Calculated properties

When NpF4 (monoclinic, ZrF4 type, C2/c) is measured, the density is 6.8 g/cm³. neptunium tetrafluoride in I422, No. 97 was studied in DFT-HSE06, where its calculated least direct gap equals 3.90 eV and its density equals 7.47 g/cm³. Within DFT-PBE, RbEuGdS3 in P3m1 is found to have a calculated least direct gap of 0.16 eV. In experiments on ZnAl2Te4 (I-4), the density is 4.95 g/cm³ (defect chalcopyrite (uncertain)). zinc aluminum telluride in I-4, No. 82 was studied in HSEsol, where its calculated least direct gap equals 2.52 eV and its density equals 4.99 g/cm³. Cs2Hf4O9 (cesium hafnium oxide) in R-3m, No. 166 was studied in DFT-PBE, where its calculated least direct gap equals 3.79 eV. Measurements on GaSe (P63/mmc) find a smallest direct gap of 1.97 eV (powder, diffuse reflectance) and a density of 5.03 g/cm³ (hexagonal). β-gallium selenide was studied in HSE06+D3, where its calculated least direct gap equals 1.82 eV, its density equals 5.21 g/cm³ and its energy above competing phases equals -88 meV/atom. TlPt2Se3 in P-3m1 was studied in DFT-HSE06, where its calculated least direct gap equals 0.99 eV, its density equals 9.74 g/cm³ and its energy above competing phases equals -49 meV/atom. In experiments on CrCl3 (monoclinic layered, C2/m), the optical gap is 3.1 eV (optical transmission). Within DFT-HSE06, chromium(III) chloride in P6_3/mcm, No. 193 is found to have a calculated least direct gap of 4.05 eV. Within DFT-HSE06, HeAlF3 in Fd-3m, No. 227 is found to have a calculated least direct gap of 11.77 eV.